DFT results

According to PET-OMat-S (machine-learned potential), the La-Y-Ag-Zn compound LaYAgZn (F-43m) (remark: without LO-TO splitting) has an ω_max(Γ) of 123 1/cm.

At the r2SCAN level, TaNO (C2/m) (remark: without LO-TO splitting) shows an ω_max(Γ) of 966 1/cm. Experiment gives TaNO (P21/c) a highest zone-centre phonon of 835 cm⁻¹ (powder, Raman at ambient conditions).

At the PBEsol level, the Hf-Pd-Ag-Al compound HfPdAgAl (F-43m) (remark: without LO-TO splitting) shows an ω_max(Γ) of 227 1/cm.

At the optPBE-vdW level, Ca2AuMg (P4/mmm) (remark: without LO-TO splitting) shows an ω_max(Γ) of 246 1/cm.

At the MACE-MPA-0 (machine-learned potential) level, Zr₄GaSi (zirconium gallium silicide) (I422) (remark: without LO-TO splitting) shows an ω_max(Γ) of 226 1/cm.

According to MACE-MPA-0 (machine-learned potential), AgCuLa₂Ca₂P₄ (Cm) (remark: without LO-TO splitting) has an ω_max(Γ) of 273 1/cm.

At the rVV10 level, Hf2PtS4Se2 (P3m1) (remark: without LO-TO splitting) shows an ω_max(Γ) of 310 1/cm.

At the HSE06 level, Sc2S (P4/nmm) (+1.5% biaxial strain in the (100) plane) (remark: without LO-TO splitting) shows an ω_max(Γ) of 341 1/cm.

According to r2SCAN+rVV10, Sr₂ZnI₆ (strontium zinc iodide) (C2/m) (remark: without LO-TO splitting) has an ω_max(Γ) of 237 1/cm.

At the LDA level, Sb2Se2Te (R-3m) (+3% shear strain between [11-20] and [0001]) (remark: without LO-TO splitting) shows an ω_max(Γ) of 192 1/cm.

According to PBEsol, Cu3Au-type Ir₃Ti (remark: without LO-TO splitting) has an ω_max(Γ) of 217 1/cm.

At the SevenNet-0+D3(BJ) (machine-learned potential) level, In₄HgAs₄S (R3m) (remark: without LO-TO splitting) shows an ω_max(Γ) of 302 1/cm.

According to PBEsol, CsAgPdO₂ (cesium silver palladium oxide) (C2/m) (remark: without LO-TO splitting) has an ω_max(Γ) of 530 1/cm.

According to r2SCAN, Ba₂IrZnO₆ (barium iridium zinc oxide) (Fm-3m) (remark: not the ground state; without LO-TO splitting) has an ω_max(Γ) of 733 1/cm.

At the PBEsol+D3(BJ) level, BS (P-3m1) (remark: without LO-TO splitting) shows an ω_max(Γ) of 1047 1/cm. In experiments on BS (rhombohedral, gamma-GaS type, R-3m), the highest zone-centre phonon is 1047 cm⁻¹ (powder, 300 K, Raman spectroscopy).

According to HSE06, the Sc-In-Al compound ScIn₂Al (P4/mmm) (remark: without LO-TO splitting) has an ω_max(Γ) of 246 1/cm.